DFT results

formula & symmetry & experiment & theory & B0 [GPa] \\
\hline
MgNb₂Ir₃ & P4/mmm & - & PET-OMat-S (machine-learned potential) & 187 \\
Ca₂CN₂F₂ & P3̄m1 & - & PET-MAD-S 1.6 (machine-learned potential) & 77 \\
Co₂Ni₂Ga₃Hg & Fmmm & - & MACE-MPA-0 (machine-learned potential) & 150 \\
RaNiBr₆ & R3̄m & - & HSE06 hybrid DFT & 13 \\
SrCa₂Ga & P4/mmm & - & HSE06 hybrid DFT & 21 \\
LuZr3N4 & Pm-3m & - & DFT (PBEsol) & 251 \\
PbCd₃TeSSe₂ & Cm & - & MACE-MPA-0 (machine-learned potential) & 26 \\
pyrite-type SnO₂ & Pa3̄ & bulk modulus 307 GPa (powder, diamond-anvil X-ray diffraction) & r2SCAN meta-GGA & 230 \\
La2Sr2S3OCl2 & Pm & - & MACE-MPA-0 (machine-learned potential) & 15 \\
Lu2B2O4SeS & Cm & - & DFT (PBEsol) & 61 \\
ZrTaGa & Imma & - & DFT (PBEsol) & 147 \\
WGeSi & I4mm & - & DFT (PBEsol) & 211 \\
YMoN₃ & P2₁/m & - & PET-OMAD-S (machine-learned potential) & 130 \\
SrAgIn & Imm2 & - & HSE06 hybrid DFT & 40 \\
Zr₂Cu₂GeSiP₂ & P4̄m2 & - & PET-MAD-S 1.6 (machine-learned potential) & 125 \\
CuAlSiO₄ & Imma & - & DFT (PBEsol) & 209 \\
ordered GaP₀.₅Sb₀.₅ & C2/m & - & DFT (PBEsol) & 76 \\
Co3PtNi2 & P3m1 & - & DFT (PBEsol) & 239 \\
MnCuFe₂Pt₂Ni₆ & I4mm & - & MACE-MPA-0 (machine-learned potential) & 187 \\
MgGeO₃ & R32 & MgGeO3 (ilmenite, R-3): bulk modulus 187 GPa (powder, isothermal, K' assumed 4, cubic anvil press XRD) & PET-OMAD-S (machine-learned potential) & 181 \\
In₂GaPSb₂ & P3m1 & - & MACE-MPA-0 (machine-learned potential) & 49 \\
ZrAuLi & I4mm & - & r2SCAN meta-GGA & 95 \\
Sr2ZnGa3Al4 & P-4m2 & - & DFT (PBEsol) & 59 \\
ZrV₃In₂C₂ & P3m1 & - & PET-MAD-S 1.6 (machine-learned potential) & 130 \\
LaAuAs & P6₃/mmc & - & HSE06 hybrid DFT & 90 \\
KAlSe₂ & C2 & - & DFT (PBEsol) & 15 \\
MnCo₂In₃ & Cmmm & - & DFT (PBEsol) & 111 \\
Au₂ZnGa₂ & P3̄m1 & - & HSE06 hybrid DFT & 99 \\
WZrMo₂S₈ & P6̄m2 & - & rVV10 & 54 \\
LaMgAsO & P4/nmm & - & DFT (PBEsol) & 68 \\
La₂OTeS & Ima2 & - & MACE-MPA-0 (machine-learned potential) & 64 \\
Cd₄Zn₂SeS₃Te₂ & C2 & - & Stillinger-Weber (force field) & 60 \\